monoclinic HfSiC2 (#8) was studied in GGA-PBE (remark: doubtful: it includes the strain energy of another functional's geometry), where its energy of formation equals -0.1 eV/atom.
6H-germanium carbide (initial space group P63mc) was studied in HSEsol, where its calculated smallest direct gap equals 4.286 eV.
AlB5N6 (Amm2) was studied in LDA, where its calculated band gap equals 2.9 eV.
rhombohedral KLuS2 (potassium lutetium sulfide) (#166) ((10-10)-plane biaxial strain: +1.5%) was studied in r²SCAN, where its volume equals 25 Å³/atom. As measured, unstrained KLuS2 (R-3m) has a volume of 24.61 Å³/atom (301 K, diffraction).
Within r²SCAN, ZrGeO4 (Cmmm) is found to have a hole mass (harmonic mean over directions) of 1.712 m_e, a shear modulus (Hill average) of 115.3 GPa, a Young's modulus (Hill average) of 296.3 GPa, a Poisson's ratio (Hill average) of 0.285 and a longitudinal speed of sound in a polycrystal of 8.220 km/s.
A two-dimensional crystal of PdBr2 (palladous bromide) was studied in GGA-PBE, where its lowest optical phonon at the zone centre (negative if imaginary) equals -38.84 cm⁻¹.
trigonal magnesium zinc oxide (Mg2ZnO3) (#164) (-2.4% (0001) biaxial strain, out-of-plane dimension fixed) was studied in GW (G₀W₀@PBE), where its calculated smallest direct gap equals 5.546 eV.
Within GGA-PBEsol, cubic barium calcium iridium oxide (Ba2CaIrO6) (#225) (remark: not the ground state; doubtful) is found to have a density of states within about 0.2 eV of the Fermi level of 0.500 states/eV per atom and a spin polarisation near the Fermi level of 20.66 %.